## Mg2Pt3Ta in P4/mmm
MACE-MPA-0 (machine-learned potential) results
V/N: 16.0 Å3/atom

## Ca2O7Ta2 in C2/m
HSE03+SOC results
V/N: 16.1 Å3/atom
experiment: Ca2O7Ta2 (Fd-3m): volume 12.67 Å³/atom (diffraction)

## Cu2O2PbSe2Sr in P3m1, on the lattice of SrPbCu2O2S2
HSEsol+SOC results
electronic density of states near the Fermi level (within about 0.2 eV): 0.469 states/eV per atom

## CaLi4Sb2 in R-3m
DFT-LDA results
V/N: 20.4 Å3/atom

## ordered Ga0.4Al0.6P0.2Sb0.8 in R3m
MACE-MPA-0 (machine-learned potential) results
remark: without LO-TO splitting
ω_max(Γ): 386 cm⁻¹

## ordered InP0.8As0.2 in I-4m2
GFN1-xTB (tight binding) results
bulk modulus K: 64 GPa

## Nb2S in P4/nmm, +3% uniaxial strain along [110]
HSE06+D3(BJ) results
V/N: 16.1 Å3/atom

## MgZnAl4O8 in R3m
DFT (PBEsol) results
mean long-wavelength refractive index: 1.831
birefringence n∥ − n⊥ relative to the optic axis: 0.004

## HfPdSi in C2/m
DFT (PBEsol) results
ΔHf: -0.94 eV atom⁻¹

## O6SeTe in R-3
DFT (PBEsol) results
V/N: 10.6 Å3/atom

## ordered Al0.5In0.5O in I4mm
r2SCAN meta-GGA results
remark: without LO-TO splitting
ω_max(Γ): 636 cm⁻¹

## BaCa2S3 in Immm
r2SCAN meta-GGA results
frequency of the lowest Γ-point optical mode (negative values denote imaginary frequencies): 89.35 cm⁻¹
average ε∞: 4.544
mean long-wavelength refractive index: 2.132

## HfN3Nb2 in P-6m2
DFT-LDA results
V/N: 10.5 Å3/atom

## Ta5W in C2/m
r2SCAN meta-GGA results
frequency of the lowest Γ-point optical mode (negative values denote imaginary frequencies): 104.6 cm⁻¹

## Cl2HK3 in P-3m1, on the lattice of Rb3HCl2
r2SCAN meta-GGA results
remark: without LO-TO splitting
ω_max(Γ): 528 cm⁻¹

## ordered Cd0.5Zn0.5S0.5Se0.5 in Pmm2
MACE-MPA-0 (machine-learned potential) results
V/N: 24.8 Å3/atom